| crystal | symmetry | system | method | remark | result | measured |
|---|---|---|---|---|---|---|
| GdAsO4 | I41/a | - | GGA-PBEsol | - | density 6.881 g/cm³; average nearest-neighbor distance ⟨dNN⟩ 1.817 Å; cell parameter a 5.033 Å; unit-cell edge length c 11.29 Å; avg. NN distance at the As site (4 neighbors) 1.709 Å | - |
| BaHfSe₃ | Amm2 | - | WC | doubtful: it includes the strain energy of another functional's geometry | formation enthalpy -1.7 eV atom⁻¹ | - |
| SrCaZnP2 | Cmc21 | -3% biaxial strain in the (001) plane | PBEsol0 | - | calculated Eg (direct) 2.369 eV | - |
| ZnP₂ | Pna2₁ | - | PET-MAD-S 1.6 (machine-learned potential) | - | atomic volume 20 Å³ per atom | ZnP2 (P41212): volume = 19.99 Å³/atom (diffraction) |
| Ba₂Rh₂Zn | R3̄m | +1.6% biaxial strain in the (10-10) plane, other dimensions held | vdW-DF-C09 | - | electronic DOS in a window of about ±0.2 eV centered on the Fermi energy 0.952 states/eV per atom | - |
| C₂₂F₁₄ | C2/m | - | HSE06+D3 | - | cell parameter a 8.977 Å; unit-cell edge length b 7.693 Å; unit-cell edge length c 13.33 Å; density 1.933 g/cm³; average nearest-neighbor distance ⟨dNN⟩ 1.325 Å; interaxial angle β in the conventional cell 98.24 ° | a = 8.956, b = 7.671, c = 13.26 Å (X-ray diffraction, on the paper's own axes) |
| 1T-Gd₂CCl₂ | - | - | LDA+U | doubtful: the gap is so narrow that the bands may be inverted | electron band mass 0.24 m₀ | - |
| BaAgZn₆ | P4/mmm | - | PET-MAD-S 1.6 (machine-learned potential) | without LO-TO splitting | highest Γ-point phonon frequency 179 cm-1 | - |